DFT results

Within r2SCAN, c-boron monophosphide (-2.4% (001) biaxial strain) is found to have a hole effective mass m<sub>h</sub>* harmonically averaged over directions of 0.252 m0.
Within LDA, ordered MgSi<sub>0.5</sub>Ge<sub>0.5</sub>O<sub>3</sub> (R3) is found to have a hole effective mass m<sub>h</sub>* harmonically averaged over directions of 2.135 m0.
Within PBE, frankdicksonite (barium difluoride) (under 5 GPa) (remark: doubtful) is found to have a hole effective mass m<sub>h</sub>* harmonically averaged over directions of 3.680 m0.
C<sub>2</sub>SiTi (P3m1) was studied in GLLB-SC, where its hole effective mass m<sub>h</sub>* harmonically averaged over directions equals 0.531 m0.
Al<sub>2</sub>BGaN<sub>4</sub> (I-42m) was studied in AM05, where its hole effective mass m<sub>h</sub>* harmonically averaged over directions equals 0.609 m0.
YScGaN3 (P3m1) was studied in LDA, where its hole effective mass m<sub>h</sub>* harmonically averaged over directions equals 0.623 m0.
zincblende gallium monophosphide (F-43m) (under 1.5 GPa) was studied in PBEsol, where its hole effective mass m<sub>h</sub>* harmonically averaged over directions equals 0.213 m0. In experiments on GaP (F-43m) at ambient pressure, the hole mass is 0.67 m_e (300 K).
Within PBEsol, wurtzite cadmium(II) selenide (P6<sub>3</sub>mc) is found to have a hole effective mass m<sub>h</sub>* harmonically averaged over directions of 0.165 m0. In experiments on it, the hole mass is 0.6 m_e.
hexagonal lanthanum oxysulphide was studied in PBEsol, where its hole effective mass m<sub>h</sub>* harmonically averaged over directions equals 1.545 m0, its G<sub>H</sub> equals 53.43 GPa, its E<sub>VRH</sub> equals 137.6 GPa, its second-order elastic constant C<sub>11</sub> equals 174.8 GPa and its second-order elastic constant C<sub>12</sub> equals 81.92 GPa.
zincite (zinc monoxide) was studied in WC, where its hole effective mass m<sub>h</sub>* harmonically averaged over directions equals 0.457 m0. When it is measured, the hole mass is 0.58 m_e (wurtzite).
Within LDA, AlGaO<sub>3</sub> (R3m) (under biaxial strain of +1% in the (0001) plane, other dimensions fixed) (remark: doubtful: it relaxed to a cell whose proportions differ from the given one's by over 8%) is found to have a hole effective mass m<sub>h</sub>* harmonically averaged over directions of 0.731 m0, a strain energy per atom of 3.154 meV atom⁻¹ and an average of the two in-plane principal stresses (tension taken as positive) of 5.701 GPa.
KTaO3 (Pm-3m) (-3.6% biaxial strain in the (001) plane) was studied in RPBE (remark: doubtful), where its hole effective mass m<sub>h</sub>* harmonically averaged over directions equals 1.454 m0.
Within PBEsol, ordered Cs<sub>0.25</sub>Rb<sub>0.75</sub>I (Pm-3m) is found to have a hole effective mass m<sub>h</sub>* harmonically averaged over directions of 1.046 m0, a G<sub>H</sub> of 4.97 GPa, an E<sub>VRH</sub> of 12.92 GPa, a highest Γ-point phonon frequency of the simulation cell of 81.61 1/cm, an E<sub>mix</sub> (ref. RbI and CsI, both Fm-3m) of 6.577 meV atom⁻¹ and a Poisson's ratio from the Hill-averaged bulk and shear moduli of 0.299.
2H-SnS2 (P-3m1) (-2% biaxial strain in the (0001) plane) was studied in PBE+D3(BJ), where its hole effective mass m<sub>h</sub>* harmonically averaged over directions equals 0.548 m0, its G<sub>H</sub> equals 23.83 GPa, its E<sub>VRH</sub> equals 59.68 GPa, its second-order elastic constant C<sub>11</sub> equals 143.9 GPa and its second-order elastic constant C<sub>12</sub> equals 39.55 GPa.
rock-salt NaCl (Fm-3m) (at 6 GPa) was studied in PBE+D3(BJ), where its hole effective mass m<sub>h</sub>* harmonically averaged over directions equals 1.112 m0.
Within r2SCAN, AlBN2 (P3m1) (-1.5% uniaxial strain along [1-100]) is found to have a hole effective mass m<sub>h</sub>* harmonically averaged over directions of 0.824 m0.
Within GLLB-SC, SnSiO4 (I-4) (remark: doubtful) is found to have a hole effective mass m<sub>h</sub>* harmonically averaged over directions of 5.134 m0.
B2NP (P3m1) (+0.75% biaxial strain in the (0001) plane) was studied in PBE, where its hole effective mass m<sub>h</sub>* harmonically averaged over directions equals 0.331 m0, its strain energy per atom equals 1.336 meV atom⁻¹ and its average of the two in-plane principal stresses (tension taken as positive) equals 3.827 GPa.
Within LDA, 2H-silver gallate (P6<sub>3</sub>/mmc) (remark: doubtful) is found to have a hole effective mass m<sub>h</sub>* harmonically averaged over directions of 1.503 m0.
Cl<sub>6</sub>Li<sub>2</sub>Pt (Fm-3m) was studied in SCAN, where its hole effective mass m<sub>h</sub>* harmonically averaged over directions equals 2.109 m0.
TlYS2 (R-3m) (on the lattice of KYS2) was studied in GLLB-SC, where its hole effective mass m<sub>h</sub>* harmonically averaged over directions equals 0.345 m0.
Within LDA, ZnTe (zinc telluride) (F-43m) is found to have a hole effective mass m<sub>h</sub>* harmonically averaged over directions of 0.169 m0. In the lab, it shows a hole mass of 0.68 m_e (zincblende, 300 K).
Within PBEsol, sphalerite (zinc(II) sulfide) (under 6 GPa) is found to have a hole effective mass m<sub>h</sub>* harmonically averaged over directions of 0.361 m0, a G<sub>H</sub> of 33.20 GPa, an E<sub>VRH</sub> of 90.17 GPa, a second-order elastic constant C<sub>11</sub> of 131.2 GPa and a second-order elastic constant C<sub>12</sub> of 92.89 GPa. In experiments on ZnS (F-43m), the Young's modulus is 74 GPa (polycrystal, CVD, treated at high temperature and pressure). In experiments on ZnS (cubic, F-43m) at ambient pressure, the C11 is 104 GPa (single crystal). In experiments on ZnS (sphalerite, F-43m) at ambient pressure, the C12 is 65 GPa (single crystal, 298 K). In experiments on ZnS (zincblende, F-43m) at ambient pressure, the hole mass is 0.59 m_e (300 K). In experiments on ZnS (β, F-43m) at ambient pressure, the shear modulus is 31.2 GPa.
rutile tin(IV) oxide (under 6 GPa) was studied in PBEsol, where its hole effective mass m<sub>h</sub>* harmonically averaged over directions equals 1.346 m0, its G<sub>H</sub> equals 85.80 GPa, its E<sub>VRH</sub> equals 227.9 GPa, its second-order elastic constant C<sub>11</sub> equals 252.2 GPa and its second-order elastic constant C<sub>12</sub> equals 202.9 GPa. Experiment gives SnO2 (P42/mnm) at ambient pressure a shear modulus of 101.7 GPa, a Young's modulus of 236 GPa (298 K), a C11 of 262 GPa (single crystal, ultrasonic pulse superposition) and a C12 of 177.2 GPa (single crystal).
NaPCO (R3m) was studied in SCAN, where its hole effective mass m<sub>h</sub>* harmonically averaged over directions equals 1.207 m0.
Within LDA, ordered Sc<sub>0.5</sub>Al<sub>0.5</sub>N (P4/mmm) (uniaxial strain ε = +2.4% along [110]) is found to have a hole effective mass m<sub>h</sub>* harmonically averaged over directions of 0.263 m0, a strain energy per atom of 6.050 meV atom⁻¹ and a uniaxial stress (tension positive) of 8.030 GPa.
F<sub>3</sub>H<sub>5</sub>Mg<sub>4</sub> (Imm2) was studied in PBEsol, where its hole effective mass m<sub>h</sub>* harmonically averaged over directions equals 1.243 m0, its G<sub>H</sub> equals 38.15 GPa, its E<sub>VRH</sub> equals 95.96 GPa, its highest Γ-point phonon frequency of the simulation cell equals 1446 1/cm, its E<sub>mix</sub> (ref. MgF<sub>2</sub> and MgH<sub>2</sub>, both P42/mnm) equals 23.56 meV atom⁻¹ and its Poisson's ratio from the Hill-averaged bulk and shear moduli equals 0.258.
Within GLLB-SC, wurtzite beryllium telluride is found to have a hole effective mass m<sub>h</sub>* harmonically averaged over directions of 0.374 m0.
Within PBEsol, rorisite (CaClF) (P4/nmm) (under biaxial strain of +3% in the (001) plane, other dimensions fixed) (remark: doubtful) is found to have a hole effective mass m<sub>h</sub>* harmonically averaged over directions of 1.620 m0.
Within LDA, antifluorite disodium selenide (under 1 GPa) (remark: doubtful) is found to have a hole effective mass m<sub>h</sub>* harmonically averaged over directions of 0.694 m0.
w-BN (P63mc) (+1.6% biaxial strain in the (11-20) plane) was studied in mBJ, where its hole effective mass m<sub>h</sub>* harmonically averaged over directions equals 0.707 m0.
ordered Mg<sub>0.75</sub>Zn<sub>0.25</sub>O (Pm-3m) (under biaxial strain of -3% in the (001) plane, other dimensions fixed) was studied in PBEsol (remark: doubtful), where its hole effective mass m<sub>h</sub>* harmonically averaged over directions equals 0.855 m0.